First-principles data

r²SCAN+rVV10 gives orthorhombic Cs2NaInSb2 [Ibam] a volume of 38.5 Å³/atom.
r²SCAN gives CaYTl [P63/mmc] a volume of 29.3 Å³/atom.
r²SCAN predicts that Ca2MnNi3 [R-3m] has a volume of 16.3 Å³/atom.
r²SCAN predicts that tetragonal CsNdRu4As4 [P4/mmm] has a volume of 21.6 Å³/atom.
r²SCAN+rVV10 predicts that tetragonal SrMnO2 [P4/mmm] has a volume of 13.3 Å³/atom.
r²SCAN+U+rVV10 gives Sr2MnO3(OH) [P21] a volume of 12.3 Å³/atom.
r²SCAN predicts that Ca6Sn3S10 [I-4m2] has a volume of 24.4 Å³/atom.
GGA-PBE gives monoclinic InTeI [P21/c] a volume of 45.3 Å³/atom. In experiments on it, the volume is 38.96 Å³/atom (diffraction).